DFT results

r²SCAN+rVV10 run on Cs2Na2Al3Cl13 (space group P1) finished: calculated minimum direct band gap = 5.53 eV
HSE run on Na4TlBr5 (space group Immm) finished: calculated minimum direct band gap = 3.81 eV
HSE run on Pb2TeSe (space group Pm) finished: calculated minimum direct band gap = 0.77 eV [measured: PbSe0.5Te0.5 (alloy, Fm-3m): band gap = 0.3 eV (300 K, optical gap)]
GGA-PBEsol run on SrMnSiTe4 (space group I-4) finished: calculated minimum direct band gap = 0.22 eV